Crystal	Symmetry	System	Functional	Remark	Result	experiment
ScInSe₂Te	R3m, no. 160	-	PBE+D3(BJ)	doubtful	average high-frequency dielectric constant 13.69; isotropically averaged refractive index n(λ → ∞) 3.699	-
B1 aluminum nitride	-	-	DFT (PBE)	-	average high-frequency dielectric constant 5.051; isotropically averaged refractive index n(λ → ∞) 2.247; birefringence (ne − no) 0.000	AlN (P63mc): electronic permittivity 4.6, refractive index 2.15 (at 413.3 nm)
KAlF4	I-4m2	+3% shear strain between [100] and [001]	r2SCAN+D4	-	average high-frequency dielectric constant 1.770	-
Cs2AgYCl6	Fm-3m	-	DFT (PBEsol)	-	average high-frequency dielectric constant 3.317; isotropically averaged refractive index n(λ → ∞) 1.821; birefringence (ne − no) 0.000	-
magnesium oxide	Fm3̄m, no. 225	-	DFT (PBEsol)	-	average high-frequency dielectric constant 3.246	electronic permittivity 2.95 (table mostly at 300 K)
defect chalcopyrite CdGa2Te4	I-4	-	DFT (r2SCAN)	-	average high-frequency dielectric constant 8.709; isotropically averaged refractive index n(λ → ∞) 2.951	refractive index 3 (spectroscopic ellipsometry)
BC2N	P2221	-0.8% biaxial strain in the (010) plane	DFT (r2SCAN)	-	average high-frequency dielectric constant 5.466	-
In2GaAl2P5	R3m	+3.6% uniaxial strain along [1-100], other dimensions held	DFT (PBEsol)	doubtful	average high-frequency dielectric constant 10.16; isotropically averaged refractive index n(λ → ∞) 3.188	-
zinc blende gallium phosphide	-	-	DFT (PBE)	-	average high-frequency dielectric constant 10.68; isotropically averaged refractive index n(λ → ∞) 3.268; birefringence (ne − no) 0.000	electronic permittivity 9.11 (300 K), refractive index 3.36 (zincblende, 300 K)
B1 lithium hydride	-	ε_biax = -2% in the (111) plane	DFT (LDA)	-	average high-frequency dielectric constant 4.967	unstrained LiH (Fm-3m): electronic permittivity 3.6 (low temperature)
InScN2	P3m1	at 12 GPa	DFT (PBEsol)	doubtful	average high-frequency dielectric constant 7.592	-
ordered AlAs₀.₂₅Sb₀.₇₅	I4̄2m, no. 121	ε_biax = +1.2% in the (001) plane	DFT (PBEsol)	doubtful	average high-frequency dielectric constant 11.70; isotropically averaged refractive index n(λ → ∞) 3.421	-
ordered Hf₀.₅Zr₀.₅S₂	P2/m, no. 10	ε_biax = -1% in the (100) plane	PBE+D3(BJ)	doubtful	average high-frequency dielectric constant 9.975; isotropically averaged refractive index n(λ → ∞) 3.158	-
CsGeCl3	R3m	-	DFT (PBE)	doubtful	average high-frequency dielectric constant 5.315; isotropically averaged refractive index n(λ → ∞) 2.305	-
HfSiC₂	P6₃mc, no. 186	ε_biax = +0.8% in the (0001) plane	DFT (PBEsol)	doubtful	average high-frequency dielectric constant 12.70	-
α-lithium aluminate	-	-	PBE+D3(BJ)	-	average high-frequency dielectric constant 3.103; isotropically averaged refractive index n(λ → ∞) 1.762; birefringence (ne − no) -0.057	LiAlO2 (phase not stated): refractive index 1.624 (at 589 nm, in the basal plane)